Simulation summary

| crystal | space group | system | method | remark | result | lab value |
|---|---|---|---|---|---|---|
| Ga₅AlP₆ | C222, orthorhombic | +1.2% biaxial strain parallel to (001) | DFT-PBEsol | - | lowest ω_opt(Γ) (< 0 if imaginary) 95.67 1/cm; average electronic part of the relative permittivity 10.33; directionally averaged long-wavelength refractive index 3.213 | - |
| tetragonal hafnium oxide | - | +1.6% biaxial strain parallel to (001) | DFT-PBEsol | - | volume per atom 11.1 Å³/atom | unstrained HfO2 (P21/c): volume = 11.53 Å³/atom (diffraction) |
| CoPdSi₄ | P4/mmm, tetragonal | - | DFT-PBE | - | ΔEf -0.34 eV per atom | - |
| PbTaTe₃ | P6₃/mmc, hexagonal | external pressure of 1 GPa | DFT-PBEsol | - | a-axis lattice constant 7.574 Å; c-axis lattice parameter 5.708 Å; theoretical density 9.030 g/cm³; average nearest-neighbor distance 2.920 Å; shortest Te–neighbor distance in the first coordination shell 2.781 Å; longest Te–neighbour distance in the first coordination sphere 2.781 Å | - |
| RbLiTa₂O₆ | R32, rhombohedral | - | DFT-PBEsol | doubtful | hole effective mass (harmonic mean over directions) 1.845 m0 | - |
| Sn5MgO6 | P4mm | +2.25% biaxial strain in the (001) plane | LDA (VWN) | - | calculated smallest valence-to-conduction band gap at the same k-point 1.432 eV | - |
| Ba₂TiPbO₆ | P4/mmm, tetragonal | - | DFT-PBEsol | - | average electron effective mass 0.30 m0 | - |
| In₂GaAlO₆ | P6̄m2, hexagonal | - | HSE06@PBE | - | calculated smallest valence-to-conduction band gap at the same k-point 3.499 eV | - |
| GeBi₃SbTe₇ | P3m1, trigonal | - | rev-vdW-DF2 | - | hole effective mass (harmonic mean over directions) 0.074 m0 | - |
| ordered Mg₀.₇₅Cd₀.₂₅O | P2/m, monoclinic | - | DFT-PBE | - | ΔEf -2.19 eV per atom | - |
| ordered Ge₀.₅Si₀.₅C | P6₃mc, hexagonal | lattice parameters set to TiSiC₂ values | DFT-PBE | without LO-TO splitting | highest Γ-point phonon frequency 837 1/cm | - |
| CuSn4 | Ccce | -2% biaxial strain in the (001) plane | RPBE | - | volume per atom 25.3 Å³/atom | - |
| ZrNbF₆ | Fm3̄m, cubic | biaxially strained by +1% in the (111) plane, cell otherwise fixed | DFT-PBE | - | average nearest-neighbor distance 2.097 Å; shortest Zr–neighbor distance in the first coordination shell 2.094 Å; longest Zr–neighbour distance in the first coordination sphere 2.094 Å | - |
| In3Al2BN6 | Cm | - | HSE06@PBE | - | calculated smallest valence-to-conduction band gap at the same k-point 2.007 eV | - |
| WMoSTe₃ | P3m1, trigonal | +2% axial strain in the [112̄0] direction | mBJ | - | average electron effective mass 0.62 m0 | - |
| ordered Hf₀.₂₅Zr₀.₇₅O₂ | Pmm2, orthorhombic | - | DFT-PBE | - | ΔEf -3.31 eV per atom | - |
| MgMnO₃ | Pm3̄m, cubic | - | DFT-PBEsol | - | net spin moment 0.60 Bohr magnetons per atom | - |
| ordered Ti₀.₅Zr₀.₅N | P6̄m2, hexagonal | - | DFT (LDA) | - | ΔEf -2.28 eV per atom | - |
| HgSnSeTe | P4/mmm, tetragonal | - | DFT-PBEsol | - | ΔEf -0.23 eV per atom | - |
| WMoSe₃Te | P3m1, trigonal | -0.75% axial strain in the [11̄00] direction | LDA (VWN) | - | calculated smallest valence-to-conduction band gap at the same k-point 1.022 eV | - |
| In₃AlP₂As₂ | Cm, monoclinic | - | DFT (LDA) | - | volume per atom 24.8 Å³/atom | - |
| VWSe₂Te₂ | P3m1, trigonal | - | DFT (r2SCAN) | - | calculated band gap 0.00 eV | - |
| L21 CrCo₂Al | - | +1% biaxial strain parallel to (111) | DFT-PBEsol | - | volume per atom 11.4 Å³/atom | - |
| PbSiSe3 | R3m | - | LDA (VWN) | - | calculated band gap 0.00 eV | - |
| MgHgSeTe | R3m, rhombohedral | - | DFT-PBEsol | - | a-axis lattice constant 4.437 Å; c-axis lattice parameter 21.45 Å; theoretical density 5.879 g/cm³; average nearest-neighbor distance 2.677 Å; shortest Mg–neighbor distance in the first coordination shell 2.630 Å; longest Mg–neighbour distance in the first coordination sphere 2.813 Å | - |
| InAl₂P₃ | P3m1, trigonal | external pressure of 2 GPa | GFN1-xTB (tight binding) | - | volume per atom 22.5 Å³/atom | - |
| Y₂GaAlN₄ | Pmm2, orthorhombic | - | optB88-vdW | doubtful: it includes the strain energy of another functional's geometry | ΔEf -1.26 eV per atom | - |
| HfSSe | P3̄m1, trigonal | - | PBE0@PBE | - | calculated band gap 2.05 eV | - |
| AlBN₂ | P6̄m2, hexagonal | external pressure of 4.5 GPa | hybrid DFT (HSE06) | - | calculated smallest valence-to-conduction band gap at the same k-point 3.261 eV | - |
| InScO₃ | P6₃/mmc, hexagonal | -0.75% biaxial strain parallel to (0001) | DFT-PBEsol | - | strain perpendicular to the (0001) plane 0.549 % | - |
| BiScH₆ | Fm3̄m, cubic | - | DFT-PBEsol | - | ΔEf 0.23 eV per atom | - |
| AlBNAs | Pmm2 | on the lattice of GaBNAs | DFT-PBEsol | - | average nearest-neighbor distance 1.818 Å; average distance from the Al site to its 2 nearest neighbors 2.031 Å | - |